Zr2As (I4/mmm) (+1% uniaxial strain along [001]) was studied in PBEsol, where its mean atomic volume equals 19 A^3/atom.
Mg2ZnO3 (Cc) (+1.2% biaxial strain in the (001) plane) was studied in PBEsol, where its mean atomic volume equals 12 A^3/atom.
Pt2AsP3 (P21) was studied in PBEsol, where its mean atomic volume equals 16 A^3/atom.
Cd5SSe3Te (R3m) (at 4 GPa) was studied in HSE06, where its mean atomic volume equals 27 A^3/atom.
Within PET-OMat-S (machine-learned potential), HgAgNaGeSSe$_3$ (P1) is found to have a mean atomic volume of 28 A^3/atom.
ZrHfSr$_2$O$_6$ (Cm) was studied in SevenNet-0 (machine-learned potential), where its mean atomic volume equals 16 A^3/atom.
In experiments on unstrained AgAlSe2 (I-42d), the volume is 23.83 Å³/atom (diffraction). chalcopyrite silver aluminum selenide (I$\bar{4}$2d) (under uniaxial strain of +1% in the [100] direction) was studied in PET-OMAD-S (machine-learned potential), where its mean atomic volume equals 24 A^3/atom.
Within MS-B86bl, Pb$_4$S$_2$SeTe (I$\bar{4}$m2) is found to have a mean atomic volume of 30 A^3/atom.